First-principles data

## VReOsGe [F-43m]
r²SCAN results
formation energy: -0.12 eV per atom

## 4H-barium manganese trioxide
r2SCAN+U results
largest atomic moment: 2.56 μB
magnetisation: 0.00 T
lead of parallel spins over the best other order: -56 meV per magnetic atom
measured: BaMnO3 (P63cm): ordered moment = 1.31 μB (for Mn, at 1.7 K, by neutron diffraction, on a powder)